DFT results

| Crystal | Space group | System | experiment | Method | Result |
|---|---|---|---|---|---|
| anglesite (PbSO4) | #62 | at the r2SCAN geometry | formation enthalpy = -920 kJ/mol (anglesite, 298 K) | RPA | heat of formation -1.57 eV per atom |
| SrMgSnSe4 | #43 | - | - | PBE0 | computed minimum direct energy gap 3.54 eV |
| YbPO4 | I41/amd | - | a = 6.816, c = 5.966 Å (tetragonal) | revPBE | a 7.016 Å; unit-cell edge length c 6.079 Å |
| D019 YAl3 | P63/mmc | - | - | PET-OMat (a learned potential that was trained on PBE), at its own relaxed structure and not DFT's | atomic volume 19.7 Å^3/atom |
| defect chalcopyrite ZnGa2S4 | - | - | - | revTPSS | atomic volume 21.0 Å^3/atom |
| SmAlO3 | Pnma | - | bulk modulus = 198 GPa (orthorhombic perovskite, Brillouin scattering) | HSE06+D3 | bulk modulus 209 GPa |
| delafossite AgInO2 | - | - | volume = 14.63 Å³/atom (diffraction) | SCAN | atomic volume 14.7 Å^3/atom |
| Gd5Si3 | #193 | - | - | r2SCAN0 | magnetization M 4.75 μ_B/atom |
| chalcopyrite ZnGeP2 | - | - | a = 5.465, c = 10.771 Å (chalcopyrite, 298 K) | rVV10 | a 5.525 Å; unit-cell edge length c 10.902 Å |
| rock-salt AgBr | #225 | - | zone-centre TO phonon = 79.6 cm⁻¹ (single crystal, 298 K) | PET-MAD, harmonic, on a structure that the potential relaxed and DFT didn't | zone-centre transverse optical phonon frequency 79.4 1/cm |
| NaInSe2 | #166 | - | a = 3.972, c = 20.89 Å (CsCl2I type) | MS2 | a 3.977 Å; unit-cell edge length c 20.862 Å |
| zircon-type YAsO4 | I41/amd | - | - | DFT (r2SCAN) | computed minimum direct energy gap 4.83 eV |